Simulation summary

[PET-OMAD-S (machine-learned potential)] TiMo₆ (Fmmm) (remark: without LO-TO splitting): highest phonon wavenumber at q = 0 (without LO–TO splitting) = 252 1/cm
[GGA-PBEsol] NbRuCoPt (Pmmm): heat of formation = -0.39 eV atom⁻¹
[GGA-PBEsol] TlCuF₃ (Pm-3m): computed band gap = 0.00 eV
[GGA-PBEsol] trisilver phosphate (I-42m): computed band gap = 0.00 eV
[SevenNet-l3i5 (machine-learned potential)] KLaRu₂O₆ (P4/mmm): heat of formation = -1.68 eV atom⁻¹
[DFT-LDA] Mn₂PtPdNi₂ (P4/mmm), P = 4 GPa: magnetization M = 1.23 μB/atom
[r2SCAN meta-GGA] TiFeNi₂ (I4/mmm) (remark: doubtful): magnetization M = 0.63 μB/atom
[r2SCAN meta-GGA] antiperovskite Ba₃SnO (Pm-3m), biaxial ε∥ = +2.4%, (110) plane: volume per atom = 33.8 Å3/atom; vs lab value: unstrained Ba3SnO (Pm-3m): volume 32.34 Å³/atom (diffraction)